crystal, space group, system, method, remark, work function φ [eV], measured
InPtMg(100) surface, "I4mm, No. 107", 13.9-Å-thick slab, mBEEF, -, 4.06, -
Nb2Hf3C3N2(001) surface, "I4/mmm, No. 139", 11.3-Å-thick slab, r²SCAN+SOC, -, 3.52, -
neptunium diantimonide (NpSb2), "Cmce, No. 64", "(110) surface, 4.3-Å-thick slab", SOGGA, -, 4.04, -
Ni3La2Ge(11-20) surface, "P-6m2, No. 187", 8.2-Å-thick slab, DFT (r2SCAN), -, 3.53, -
Nb4Mo, -, "(110) film, about 10 Å thick ({310} on the underlying cubic axes), with W for the outermost Nb", DFT (r2SCAN), -, 4.08, -
Hf4Sb2AsP, P-3m1, "(11-20) surface, 9.5 Å film", HISS, -, 4.07, -
Al4GaIr(010) surface, "I41/amd, No. 141", 10.5-Å-thick slab, DFT (r2SCAN), -, 4.55, -
B1 indium monoselenide(001) surface, -, 8.7-Å-thick slab, DFT-LDA, -, 4.65, "InSe (R3m): work function = 4.5 eV ((001) face, XPS secondary-electron cutoff)"
Zn8Ir, -, "film, in (100) orientation,, thickness ≈ 8 Å, indexed as {110} in the underlying cubic cell, Hg substituted for the outermost Zn", DFT (r2SCAN), -, 4.24, -
SrLaAgIn, -, "(110) film, about 8 Å thick", HISS+SOC, -, 3.20, -
GaRh3, -, "film, in (111) orientation,, roughly 13 Å in thickness, outermost Ga sites occupied by Pt", hybrid DFT (HSE06), -, 5.20, -
Cu9ScCa2(100) surface, "C2/m, No. 12", 4.1-Å-thick slab, vdW-DF2, -, 3.65, -
In4Pd5Zr(110) surface, "P4/mmm, No. 123", 9.4-Å-thick slab, DFT (r2SCAN), -, 4.35, -
V2Hf2C3(001) surface, "C2/m, No. 12", 10.0-Å-thick slab, HISS, doubtful, 4.23, -
NiCuO2(100) surface, "C2/m, No. 12", 12.1-Å-thick slab, TASK, doubtful, 4.15, -
Cu5Ag2(101) surface, "I4/mmm, No. 139", 8.2-Å-thick slab, DFT (PBEsol), -, 4.49, -
Sc5GeTe4, I4/m, "(100) surface, 9.1 Å film", hybrid DFT (HSE06), -, 3.17, -
Sc3SeS2, Immm, "(001) surface, 11.1 Å film", DFT (PBEsol), -, 3.01, -
HfGeS, P4/nmm, "(100) surface, 9.0 Å film", hybrid DFT (HSE06), -, 4.51, -
ScRuIn, P-62m, "(10-10) surface, 17.5 Å film", hybrid DFT (HSE06), -, 4.16, -
Sn3InAg(001) surface, "C2/m, No. 12", 17.4-Å-thick slab, v2-sregTM, -, 4.11, -
Fe7Si, I4/mmm, "(100) surface, 5.9 Å film", DFT (r2SCAN), -, 4.85, -
MnB, Cmcm, "(100) surface, 7.3 Å film", DFT (PBEsol), -, 4.60, -
AlPt6Y2(001) surface, "C2/m, No. 12", 6.0-Å-thick slab, EV93, -, 3.94, -
TaTiCN(11-20) surface, "R3m, No. 160", 9.2-Å-thick slab, DFT (PBEsol), -, 3.69, -
Mo6Nb5Ti(001) surface, "Immm, No. 71", 20.3-Å-thick slab, DFT (r2SCAN), -, 4.58, -
Zn2Mg(001) surface, "C2/c, No. 15", 12.1-Å-thick slab, DFT (r2SCAN), -, 3.80, -
In2Ba3Ge2(100) surface, "Immm, No. 71", 6.7-Å-thick slab, DFT (PBEsol), -, 2.84, -
GaZn2Ir3(010) surface, "Cmmm, No. 65", 12.7-Å-thick slab, DFT (r2SCAN), -, 5.03, -
germanium monotelluride (GeTe), "R-3m, No. 166", "nanosheet, 4L", MS1, doubtful, 4.10, "GeTe (R3m): work function = 4.8 eV (2e+20 carriers per cm³, p-type, from Al-Al2O3-GeTe junction, tunnelling)"
Zr2Hf3C2N3(110) surface, "I4mm, No. 107", 6.8-Å-thick slab, SOGGA, -, 2.72, -
CaLa4N4, I4/m, "(001) surface, 10.5 Å film", SG4, -, 2.03, -